Computed values

yttrium orthoaluminate(11-20) surface (R-3c, #167), 10.5-Å-thick slab by optB88-vdW -> ionization energy 6.70 eV
SrI2 (Pnma), neutral Sr vacancy, 24-atom cell by PBE (remark: doubtful: the moment doesn't fit the electron count, so bands are partly filled on this k-mesh) -> net spin moment of the cell 1.764 μB, largest spin moment on one atom 0.155 μB
germanium-I(001) surface, H-terminated 13.0 Å slab by PBEsol -> electron affinity 3.93 eV
Ge2Si5 (C2/m, #12), neutral Ge vacancy (next to 1 Ge and 3 Si), 42-site supercell, μ_Si at the Si-rich limit by rSCAN (remark: doubtful: it includes the strain energy of another functional's geometry) -> defect formation energy 3.68 eV
GaTiSb (Fdd2, #43) by PBEsol -> lattice constant a 5.256 Å, lattice constant b 9.204 Å, lattice constant c 8.901 Å, density 7.385 g/cm³, mean distance to the nearest neighbour 2.732 Å, shortest distance between two atoms 2.721 Å
barium disilicide (P6/mmm, #191) by r2SCAN -> density of states within about 0.2 eV of the Fermi level 0.568 states/eV per atom, mean Fermi velocity 5.848 10⁵ m/s
VWO4 (Cmmm, #65) by WC -> density of states within about 0.2 eV of the Fermi level 0.459 states/eV per atom, spin polarisation near the Fermi level 56.57 %, largest spin moment on one atom 1.637 μB
CoMgGeO4 (Imma, #74) by HSE06 -> theoretical gap between filled and empty levels 3.270 eV, largest spin moment on one atom 2.496 μB
GaBSb2(11-20) surface (P3m1, #156), 4.0-Å-thick slab by PBE+D3 -> electron affinity 3.92 eV
wurtzite cadmium sulfide(10-10) surface, 10.9-Å-thick slab by PBE -> electron affinity 4.50 eV; vs experimental value: CdS (wurtzite, P63mc): electron affinity = 4.73 eV
ordered Sn0.5Ge0.5O2(100) surface (I-4m2, #119), 3.9-Å-thick slab by AM05 -> electron affinity 5.09 eV
Ga2S2Te (I41md), neutral S vacancy, 30-atom cell, from the pure elements by PET-OMat-S+D3(BJ) (machine-learned potential) -> defect formation energy 2.28 eV
dicobalt carbide(001) surface (Pnnm, #58), 4.2-Å-thick slab by PBE (remark: doubtful: it includes the strain energy of another functional's geometry) -> surface energy 2.82 J/m2
GeBi2Sb2Te7 (P3m1, #156), Sn atom occupying a Sb lattice site (site 1 of 2), site fraction 1/6 by rVV10 -> theoretical widest gap near the Fermi level 0.289 eV, theoretical gap between filled and empty levels 0.000 eV
AlLiSi (P4/nmm, #129) by PBEsol -> lattice constant a 3.976 Å, lattice constant c 6.619 Å, density 1.968 g/cm³, mean distance to the nearest neighbour 2.579 Å, shortest distance between two atoms 2.542 Å
Sn2GeSi3N8 (Pm) by PBE -> volume 12.8 Å³/atom
rhombohedral antimony(11-20) surface (R-3m, #166), 6.6-Å-thick slab by PBE -> theoretical smallest direct gap 0.474 eV
InScF6(10-10) surface (R-3, #148), 4.9-Å-thick slab by PBE (remark: doubtful: the cells may differ in a second way, such as a distortion that only some of them made, so their differences needn't come from the stated change) -> electron affinity 4.98 eV
ordered LiZnAs0.75P0.25 (P-43m, #215) by PET-OMat-S (machine-learned potential) -> transverse speed of sound in a polycrystal 3.371 km/s, elastic Debye temperature 428.8 K
MoReS4, neutral Re vacancy in a sheet, 36-atom cell by r2SCAN -> density of states within about 0.4 eV of the Fermi level 0.151 states/eV per atom
Al2Ga2SiO8 (C2/m, #12), neutral O vacancy (next to 1 Al and 2 Si), vs. pure elements, 39 atoms/cell by PBEsol -> defect formation energy 6.01 eV
InSbTe3 (R3m, #160), 2D sheet, 3L by PBE+D3(BJ) -> mean distance to the nearest neighbour 2.980 Å, height between the outermost atoms 26.74 Å, mean spacing of the layers 9.818 Å
YCoO3 (R-3c), (11-20) surface, 5.3 Å film by PBEsol -> electron affinity 4.86 eV
orthorhombic nickel monosilicide(001) surface (Pnma, #62), 11.1-Å-thick slab by PBEsol -> work function 4.50 eV; vs experimental value: NiSi (Pnma): work function = 4.7 eV
Ni20Mg3B6 (Fm-3m, #225), Co atom occupying a Ni lattice site (14-fold site), site fraction 1/20 by LDA (remark: doubtful) -> density of states within about 0.4 eV of the Fermi level 0.764 states/eV per atom, spin polarisation near the Fermi level -9.64 %
HfSnSe4 (P2/m) by r2SCAN+D3(BJ) -> theoretical band gap 0.00 eV
3C-SiC (F-43m) by LDA -> theoretical band gap 1.30 eV; vs experimental value: band gap = 2.2 eV (3C, bulk)
Sn3GeO8 (Immm), Bi substituting for Sn (site 2 of 2), 1 in 6 by r2SCAN+D3(BJ) (remark: doubtful: it includes the strain energy of another functional's geometry) -> substitution energy 3.57 eV
B3PAs2 (Imm2, #44), S atom occupying an As lattice site, site fraction 1/10 by r2SCAN -> lattice constant a 3.303 Å, lattice constant b 9.968 Å, lattice constant c 4.678 Å, mean distance from the doped site to its 4 nearest neighbours 2.017 Å, change in volume per atom -1.121 %
rhombohedral potassium niobate, Ta atom occupying a Nb lattice site, site fraction 1/9 by PBEsol -> lattice constant a 5.655 Å, lattice constant c 6.943 Å, mean distance from the doped site to its 6 nearest neighbours 2.002 Å, change in volume per atom -0.188 %
FeCo(010) surface (Cmme, #67), 7.9-Å-thick slab by WC -> net moment 2.21 μB/atom
ZrSe2 (P63/mmc), sheet, 2 layers by PBE+D3(BJ) -> ionization energy 6.02 eV; vs experimental value: ZrSe2 (P-3m1): ionisation energy = 6.12 eV (single crystal, (001) face, photoemission)